We ran PET-MAD-S 1.6 (machine-learned potential) on Hg5CdS2Se4 in P1, No. 1 ((001) biaxial strain, ε = +1%) (remark: without LO-TO splitting) and found that its highest zone-center phonon is 251 cm-1.

In experiments on unstrained ZnO (P63mc), the highest zone-centre phonon is 551.7 cm⁻¹ (single crystal, 10 K, inelastic neutron scattering). When ZnO (applied [1-100]–[11-20] shear of +3%) is calculated with PET-OMat-S (machine-learned potential) (remark: without LO-TO splitting), the highest zone-center phonon is 513 cm-1.